SrSnO2 (space group No. 36) was studied in rVV10, where its m_h* (harmonic average over directions) equals 0.456 m_e. Sn2CSi (space group P3m1) was studied in DFT (PBEsol), where its ρ equals 6.007 g/cm^3, its nearest-neighbor distance averaged over all atoms equals 2.244 angstrom, its lattice parameter a equals 3.248 angstrom, its c-axis length equals 16.80 angstrom and its average C-site bond length (4 nearest neighbors) equals 2.076 angstrom. Within LAK, GeSiCSn (space group No. 6) (-1% (010) biaxial strain) is found to have a calculated band gap E_g of 0.00 eV. Within DFT (PBEsol), Sc3IrC4 (space group No. 71) is found to have a DOS within ~0.2 eV of E_F of 0.328 states/eV per atom. CuCl2 (space group Fm-3m) was studied in r²SCAN+D3(BJ), where its DOS within ~0.2 eV of E_F equals 1.541 states/eV per atom and its mean Fermi speed equals 1.735 10⁵ m/s. Within DFT-LDA, Cs2Al2SO3 (space group No. 166) (-0.75% (0001) biaxial strain) is found to have a calculated E_g^dir of 3.399 eV. Within r²SCAN+D4, BaSi2 (space group No. 166) (same cell size and shape as CaSi2) (remark: doubtful: the cells may differ in a second way, such as a distortion that only some of them made, so their differences needn't come from the stated change) is found to have a DOS within ~0.2 eV of E_F of 0.227 states/eV per atom. Ga6ScInN8 (space group No. 166) was studied in DFT (PBE), where its electron effective mass m* equals 0.25 m_e. Within DFT (PBE), orthorhombic perovskite KNbO3 (applied [001]–[010] shear of +4.5%) is found to have a mean electronic dielectric constant ε_∞ of 5.197. When unstrained KNbO3 (Amm2) is measured, the electronic permittivity is 4.69. Within MACE-MPA-0 (machine-learned potential), SnSi7 (space group No. 215) (+1% (001) biaxial strain) is found to have a V/N of 22.4 Å3/atom. Within PET-OMat-S (machine-learned potential), AgMnAs (space group No. 129) is found to have a V/N of 17.5 Å3/atom. Within MACE-MPA-0+D3(BJ) (machine-learned potential), GeSi3O8 (space group No. 12) is found to have a V/N of 8.3 Å3/atom. Fe2PtPd (space group No. 123) (↑↓↑↓ spin stacking of (110) planes) was studied in DFT (PBEsol), where its DOS within ~0.4 eV of E_F equals 1.026 states/eV per atom, its largest on-site spin moment equals 2.842 Bohr magnetons and its total energy with respect to the ferromagnetically initialised solution equals 52.71 meV per Fe atom. Within PBE0, PbTiO3 (space group No. 99) is found to have a calculated band gap E_g of 3.47 eV. Within DFT (PBE), Ta2MoHg (space group No. 225) (under an applied pressure of 8 GPa) is found to have a V/N of 17.4 Å3/atom. Within r2SCAN meta-GGA, Hf3Zr2N5 (space group Immm) (-1% biaxial strain in the (100) plane) is found to have a d_max from N to its first coordination shell of 2.308 angstrom and an ε_zz (z normal to the (100) plane) of 0.727 %. wilkmanite (Ni3Se4) (space group C2/m) was studied in BLYP, where its V/N equals 18.8 Å3/atom. Experimentally, it has a volume of 16.79 Å³/atom (diffraction). Mg4SeTe3 (space group No. 25) was studied in DFT (PBEsol), where its ρ equals 3.693 g/cm^3, its nearest-neighbor distance averaged over all atoms equals 2.685 angstrom, its lattice parameter a equals 4.467 angstrom, its lattice parameter b equals 8.956 angstrom, its c-axis length equals 6.284 angstrom and its average Mg-site bond length (4 nearest neighbors) equals 2.736 angstrom. WPt (space group No. 51) (-3% (100) biaxial strain) was studied in r2SCAN meta-GGA, where its lattice parameter a equals 4.570 angstrom, its lattice parameter b equals 2.659 angstrom, its c-axis length equals 4.825 angstrom, its ρ equals 21.46 g/cm^3, its nearest-neighbor distance averaged over all atoms equals 2.659 angstrom and its shortest Pt–neighbor distance in the first coordination shell equals 2.659 angstrom. LaAlO3 (space group No. 194) was studied in DFT-LDA (remark: doubtful: it includes the strain energy of another functional's geometry), where its relative total energy (I4/mcm phase taken as zero) equals 307.8 meV/atom. hcp Er was studied in DFT (PBEsol) (remark: not the ground state), where its magnetization M equals 2.24 μ_B/atom. In experiments on it, the saturation moment per atom is 9.1 μB. Within PBE+D3(BJ), SnGeSe4 (space group P-3m1) is found to have a DOS within ~0.2 eV of E_F of 0.182 states/eV per atom, a Hill-averaged shear modulus G_H of 18.56 GPa, a Young's modulus E in the Hill approximation of 47.82 GPa, a C11 of 105.9 GPa, a C12 of 35.45 GPa and a C13 of 23.12 GPa. Within EAM (force field), PtAgNiAl (space group No. 47) (remark: doubtful: it relaxed to a cell whose proportions differ from the given one's by over 8%) is found to have a V/N of 14.5 Å3/atom. In2GaN3 (space group No. 119) was studied in PET-OMat-S+D3(BJ) (machine-learned potential), where its ΔE_f equals -0.19 eV atom⁻¹.